Calculated properties

Formula & Space group & System & Theory & Remark & Theoretical VBM–CBM gap [eV] & experiment \\
\hline
rhombohedral AuSiAs & R3m & +1.5% strain applied along the [11-20] axis & optB88-vdW & - & 0.85 & - \\
tetragonal MnCuAgSiTe$_{4}$ & I-4 & - & HSE06 & - & 1.31 & - \\
cubic ScBaO$_{3}$ & Pm-3m & - & LDA (VWN) & - & 0.00 & - \\
Mg2Cd3S3Se2 & R3m & +3% biaxial strain in the (0001) plane & BLYP & - & 0.97 & - \\
tetragonal ScCuCl$_{4}$ & I-4 & - & DSH & - & 6.56 & - \\
Be2Hg2STe3 & Pmm2 & - & vdW-DF2 & - & 0.00 & - \\
rutile GeO$_{2}$ & - & -2.25% equibiaxial strain in (110), other strain components zero & mBJ & - & 4.44 & unstrained GeO2 (rutile, P42/mnm): band gap = 4.68 eV \\
monoclinic Al$_{3}$In$_{5}$As$_{8}$ & Cm & - & PBEsol & - & 0.32 & - \\
211 MAX phase AlV$_{2}$C & - & -3% strain applied along the [11-20] axis & HSE06 & - & 0.00 & unstrained AlV2C (MAX phase, P63/mmc): band gap = 0 eV (a metal, no gap) \\
orthorhombic Hg$_{4}$ZnSSe$_{4}$ & Imm2 & - & HISS & - & 0.57 & - \\
cubic Al$_{2}$PdAg & Fm-3m & - & HSE06 & - & 0.00 & - \\
cubic In$_{2}$Au & Fm-3m & (110) in-plane biaxial strain of -0.5% & HSE06 & - & 0.00 & unstrained In2Au (Fm-3m): band gap = 0 eV (a metal, no gap) \\
trigonal Hg$_{3}$Cd$_{2}$BeTe$_{6}$ & P3m1 & - & LDA & - & 0.00 & - \\
Ga3AlN3Sb & R3m & - & HSE06 & - & 0.00 & - \\
rhombohedral CoNi$_{3}$Nb$_{2}$ & R-3m & pressure: 5 GPa & HSE06 & - & 0.00 & - \\
tetragonal Cr$_{3}$Sr$_{2}$As$_{2}$O$_{2}$ & I-4m2 & pressure: 4 GPa & HISS & - & 0.00 & - \\
SrYZn & P4/nmm & - & MS-B86bl & - & 0.00 & - \\
cubic Ni$_{4}$CdSc & F-43m & - & HSE06 & - & 0.00 & - \\
Sr3As2 & P-3m1 & - & HSE06 & doubtful: it relaxed to a cell whose proportions differ from the given one's by over 8% & 1.69 & - \\
NbRu5 & P-62m & - & r²SCAN & - & 0.00 & - \\
WCo4Al3 & I4/mmm & on the lattice of WRu4Al3 & r²SCAN & - & 0.00 & - \\
tetragonal AgZn$_{2}$BaGe & I4mm & - & HSE06 & - & 0.00 & - \\
LaRu2Ge2 & I4/mmm & - & HSE06 & - & 0.00 & - \\
trigonal WMoNaK$_{3}$O$_{8}$ & P3m1 & -0.5% strain applied along the [11-20] axis & SCAN0 & - & 7.35 & - \\
CaIn2TiO6 & R3 & at 6 GPa & HSE06 & - & 4.53 & - \\
trigonal Al$_{2}$NP & P3m1 & pressure: 3 GPa & PBEsol & - & 0.00 & - \\
orthorhombic CdMgSSe & Pmm2 & - & HSE06 & - & 2.63 & - \\
tetragonal NiW$_{2}$ & I4/mcm & - & HISS & - & 0.00 & - \\
orthorhombic Ag$_{4}$HfMg & Cmmm & pressure: 1.5 GPa & r²SCAN+SOC & - & 0.00 & - \\
orthorhombic ZnHgSSe & Pmm2 & - & evGW0@r²SCAN & - & 0.95 & - \\
tetragonal IrTa$_{2}$ & I4/mmm & - & r²SCAN & - & 0.00 & - \\
orthorhombic AlInSc$_{2}$N$_{4}$ & Cmmm & (100) in-plane biaxial strain of -1% & HSE06 & - & 2.00 & - \\